Task: estimate the PBEsol result for Ruddlesden–Popper Li₂SrNb₂O₇ (#63) (-1.5% uniaxial strain along [010]).
Answer: mean atomic volume 11.6 A^3/atom
Experiment gives unstrained Li2SrNb2O7 (Cmcm) a volume of 11.74 Å³/atom (diffraction).

Q: What does PBE give for lead(II) titanate (#160)?
A: The mean atomic volume is 12.9 A^3/atom.
Measurements on PbTiO3 (P4mm) find a volume of 12.66 Å³/atom (90 K, diffraction).

Task: estimate the PBE result for Hf4Sn2SiGeO16 (Pmmm).
Answer: mean atomic volume 11.8 A^3/atom

Q: What does SevenNet-l3i5 (machine-learned potential) give for CuGaAl (#69) (+3% biaxial strain in the (001) plane) (remark: doubtful: it relaxed to a cell whose proportions differ from the given one's by over 8%)?
A: The E_strain is 8.027 meV per atom and the average in-plane normal stress (+ tensile, − compressive) is 2.563 GPa.